Calculated properties

- Al2GaInSb4 (Cm), (010)-oriented surface, 6.6-Å-thick slab: PBEsol computed energy gap 0.0 eV
- lautite (CuAsS) (Pnma), (001)-oriented surface, 8.2-Å-thick slab: PBE computed energy gap 0.0 eV
- sodium hydrosulfide (P2_1/m), (100)-oriented surface, 11.3-Å-thick slab: HSE06 computed energy gap 4.0 eV
- Zn3CdO4 (P3m1): PBE0+D3(BJ)-ATM computed energy gap 2.4 eV [measured: Zn3CdO4 (alloy, P63mc): band gap = 2.46 eV (film, near-band-edge luminescence)]
- BiSbTe3 (C2/m), sheet, 2 layers: r2SCAN+D3(BJ) computed energy gap 0.6 eV
- Sn2GeSeTe2 (P3m1), (11-20) surface, 4.3 Å film: HSE06 computed energy gap 1.4 eV
- Pb3CdO4 (P4mm): rev-vdW-DF2 computed energy gap 1.3 eV
- ZrHfP2Cl2 (Pm): HSE06@PBE computed energy gap 2.5 eV
- cubic perovskite strontium titanate: PBEsol computed energy gap 1.8 eV [measured: band gap = 3.2 eV (cubic perovskite)]
- zinc-blende magnesium oxide: r2SCAN computed energy gap 4.3 eV [measured: MgO (magnesia, Fm-3m): band gap = 7.8 eV]
- B2 AlPd (Pm-3m): SCAN computed energy gap 0.0 eV
- cesium tin fluoride (Pm-3m): PBEsol computed energy gap 1.3 eV
- lead(II) oxide (P4/nmm): HSE06@PBE computed energy gap 2.0 eV [measured: band gap = 1.9 eV (tetragonal, indirect)]
- Al2Ru (I4/mmm): PBE computed energy gap 0.0 eV [measured: Al2Ru (Fddd): band gap = 0.3 eV (polycrystal, 95% dense, Arrhenius fit of resistivity above 500 K)]
- zirconium silicon selenide (P4/nmm), (100)-oriented surface, 12.6-Å-thick slab: LDA computed energy gap 0.0 eV
- C40 NbSi2 (P6222), (0001) surface, 4.4 Å film: PBE computed energy gap 0.0 eV [measured: bulk NbSi2 (P6222): band gap = 0 eV (a metal, no gap)]
- Si5Ge3Sn2 (Imm2): PBEsol computed energy gap 0.0 eV
- SbAsP2 (P1), 2D form, layer count 2: PBE+D3(BJ) (remark: doubtful: the gap is so narrow that the bands may be crossed or inverted) computed energy gap 0.1 eV
- monoclinic aluminum niobate, (100)-oriented surface, 17.5-Å-thick slab: PBE0@PBE computed energy gap 5.9 eV
- AlGaInSb3 (Imm2), (100)-oriented surface, 11.1-Å-thick slab: HSE06@PBE computed energy gap 1.0 eV
- Hf3TiS8, sheet: HSE06 computed energy gap 1.7 eV
- Al2PAs (R3m), (11-20) surface, 7.9 Å film: HSE06+D3(BJ) computed energy gap 2.0 eV
- Mg3SbAs (Cmme): r2SCAN (remark: doubtful: the gap is so narrow that the bands may be crossed or inverted) computed energy gap 0.1 eV
- ZnCdSeTe (R3m), (11-20)-oriented surface, 8.6-Å-thick slab: HSE06 computed energy gap 2.4 eV
- WPbS4 (I4_1/a): PBEsol0 computed energy gap 2.0 eV
- stishovite (silica), (100)-oriented surface, 10.5-Å-thick slab: LDA computed energy gap 4.6 eV [measured: bulk SiO2 (P42/mnm): optical gap = 8.75 eV (single crystal, 290 K, optical absorption threshold)]
- SnTlRbF6 (P3m1): r2SCAN computed energy gap 5.4 eV
- zirconium titanate (P2_1): r2SCAN+rVV10 computed energy gap 2.9 eV [measured: ZrTiO4 (alloy, Pbcn): band gap = 3.65 eV (diffuse reflectance at room temperature)]
- BiSbSTe2 (Cm): PBEsol (remark: doubtful: the gap is so narrow that the bands may be crossed or inverted) computed energy gap 0.1 eV
- PtFe3, thin film exposing the (111) face, approx. thickness 9 Å, Ni instead of the outermost Fe: PW91 computed energy gap 0.0 eV
- Cs6O2ICl (P-6m2), (11-20)-oriented surface, 8.1-Å-thick slab: PBE computed energy gap 1.4 eV
- 1T-lithium titanium disulfide, (10-10)-oriented surface, 5.9-Å-thick slab: PBE computed energy gap 0.0 eV